First-principles data

PBE0 predicts that SrMgSnSe4 (space group Fdd2) (on the r2SCAN+rVV10 structure) has a calculated energy band gap of 3.51 eV. In the lab, SrMgSnSe4 (orthorhombic) shows a band gap of 1.8 eV.
revPBE+D3 gives O4 Tb1 V1 (space group #141) an average volume per atom of 13.6 Å3/atom. Experimentally, it has a volume of 13.44 Å³/atom (diffraction).